rhombohedral Be₂Zn₃S₄Te (space group R3m) by PBEsol => extinction coefficient at 193 nm 2.420
hexagonal La2O3 (space group P-3m1) by LAK => volume 17.0 Å³ per atom; vs lab value: La2O3 (Ia-3): volume = 18.62 Å³/atom (diffraction)
tetragonal As₂S₂Te (space group I4/mmm), lattice fixed to that of Sb₂S₂Te by r2SCAN+rVV10 => density of states within about 0.2 eV of the Fermi level 0.416 states/eV per atom
tetragonal ordered PbHf₀.₅Ti₀.₅O₃ (space group P4/mmm), ordered, space group P4/mmm, 33% unlike pairs by TPSS (remark: doubtful: it includes the strain energy of another functional's geometry) => energy relative to the Fm-3m order 13.03 meV/atom
MgHfZnCd (space group Amm2) by PET-OMAD-S (machine-learned potential) => energy relative to the Pmmm order -9.461 meV/atom
hexagonal ordered K₀.₅Rb₀.₅LaO₂ (space group P6̄m2) by PBEsol => formation energy -2.70 eV per atom
Hg4SSe3 (space group P3m1), on the lattice of Cd4SSe3 by PET-OMat-S (machine-learned potential) => shear modulus (Hill average) 13.66 GPa, Young's modulus (Hill average) 37.61 GPa, elastic constant C11 68.98 GPa, elastic constant C12 44.07 GPa, elastic constant C13 37.72 GPa, elastic constant C33 80.98 GPa
trigonal TlPtPO₆ (space group P312) by MACE-MPA-0 (machine-learned potential) => shear modulus (Hill average) 50.83 GPa, Young's modulus (Hill average) 132.2 GPa, elastic constant C11 276.4 GPa, elastic constant C12 127.6 GPa, elastic constant C13 52.82 GPa, elastic constant C33 112.2 GPa
Sc4PdAu2Ga (space group R-3m) by HSE06 => density of states within about 0.2 eV of the Fermi level 0.500 states/eV per atom
cubic PbTi₂SiO₆ (space group Fm3̄m), at p = 8 GPa by PBEsol => calculated band gap 1.56 eV
CaLaGeSn (space group Amm2) by PET-MAD-S 1.6 (machine-learned potential) => formation energy -0.82 eV per atom
monoclinic La₂Pd₂Cu (space group C2/m) by HSE06 => density of states within about 0.2 eV of the Fermi level 0.514 states/eV per atom
NiAg2Mn2O6 (space group R3) by r²SCAN => magnetic moment 0.18 μB per atom
W3Si2 (space group P4/mbm), +2% biaxial strain in the (001) plane by r2SCAN-L => calculated band gap 0.00 eV
orthorhombic CuInTe₂ (space group Pmn2₁), -3% biaxial strain parallel to (001) by r²SCAN => energy relative to the unstrained cell 10.57 meV/atom, mean in-plane stress, positive in tension -1.913 GPa
tetragonal SrHg₄Ge₃ (space group P4/mmm) by HSE06 => calculated band gap 0.00 eV